Simulation summary

crystal; symmetry; case; theory; remark; result; lab value
Ca2BiSbO6; R-3; -; MACE-MPA-0 (machine-learned potential); -; bulk modulus 120 GPa; -
BaZrP2; R-3m; -; DFT (r2SCAN); -; "lattice constant a 3.993 Å; lattice constant c 21.74 Å; density 4.822 g/cm³; mean distance to the nearest neighbour 2.830 Å"; -
ReNi8; I4/mmm; -; DFT (PBEsol); -; formation energy -0.03 eV/atom; -
Na2PtI6; R-3, no. 148; uniaxial strain ε = +3% along [11-20]; HSE06+D3(BJ); -; calculated band gap 1.58 eV; -
MoAu3Zn2; P4/mmm; on the lattice of MoRh3Zn2; OFR2; -; density of states within about 0.2 eV of the Fermi level 0.412 states/eV per atom; -
VTi3; Fm-3m, no. 225; -; DFT (LDA); -; volume 14.9 Å³/atom; -
CsRbAg2Te2; P-3m1, no. 164; -; DFT (PBEsol); -; lowest optical phonon at the zone centre (negative if imaginary) 34.83 cm⁻¹; -
half-Heusler NbIrSn; -; -0.8% equibiaxial strain in (001); DFT (LDA); -; calculated smallest direct gap 0.975 eV; -
MnIr2Ga; Fm-3m, no. 225; -; HSE12; -; "density of states within about 0.2 eV of the Fermi level 0.233 states/eV per atom; spin polarisation near the Fermi level 38.45 %; largest spin moment on one atom 4.199 μB"; -
Ca2CdIBr5; Cm, no. 8; uniaxial strain ε = -1.2% along [010]; r2SCANh+SOC; -; calculated smallest direct gap 3.827 eV; -
Zr2As; I4/mmm, no. 139; uniaxial strain ε = +2% along [001]; PBEsol+SOC; -; density of states within about 0.2 eV of the Fermi level 0.616 states/eV per atom; -
Be2Mg2STe3; Pmm2, no. 25; -; DFT (r2SCAN); -; mean electron effective mass 0.38 m_e; -
Ru3CdSiGe; I4/mmm, no. 139; -; DFT (LDA); doubtful: it includes the strain energy of another functional's geometry; formation energy -0.23 eV/atom; -
Ag2HgGeTe4; I-42m, no. 121; -; DFT (r2SCAN); -; volume 32.3 Å³/atom; -
ZrGe (zirconium monogermanide); Cmcm, no. 63; -; DFT (r2SCAN); -; "electron-phonon coupling constant λ 0.257; electrons' mean free path at 300 K 9.942 nm"; -
K3AgO2; Ibam, no. 72; -; DFT (r2SCAN); doubtful; hole mass (harmonic mean over directions) 5.007 m_e; -
Ba4N2HCl; R-3m, no. 166; -; DFT (PBEsol); -; mean electron effective mass 0.72 m_e; -
Ra2MgSeO6; Fm-3m, no. 225; -; DFT (PBEsol); -; volume 13.2 Å³/atom; -
Cs2Rb2BeAsP; R3m, no. 160; +1.5% equibiaxial strain in (0001); hybrid DFT (HSE06); -; calculated smallest direct gap 1.566 eV; -
Zr3Zn; Pmmm, no. 47; -; optB86b-vdW; -; formation energy -0.13 eV/atom; -
Mn3Mg2STe4; R3m; -; hybrid DFT (HSE06); not the ground state; "density 4.054 g/cm³; mean distance to the nearest neighbour 2.678 Å; lattice constant a 4.439 Å; lattice constant c 54.42 Å; mean distance from the Mn site to its 4 nearest neighbours 2.722 Å"; -
MgPb3SeSTe2; Pm, no. 6; -; DFT (PBEsol); -; formation energy -0.50 eV/atom; -
CrB-type zirconium monosilicide; -; -; DFT (r2SCAN); -; "lattice constant a 3.770 Å; lattice constant b 9.945 Å; lattice constant c 3.759 Å; density 5.623 g/cm³; mean distance to the nearest neighbour 2.590 Å; shortest distance from Si to its first shell of neighbours 2.436 Å"; "a = 3.752, b = 9.9, c = 3.749 Å (powder, Debye-Scherrer X-ray diffraction, on the paper's own axes); ZrSi (Pnma): density 5.6 g/cm³"
Nb2WC2; R3m; -; hybrid DFT (HSE06); -; density of states within about 0.2 eV of the Fermi level 0.427 states/eV per atom; -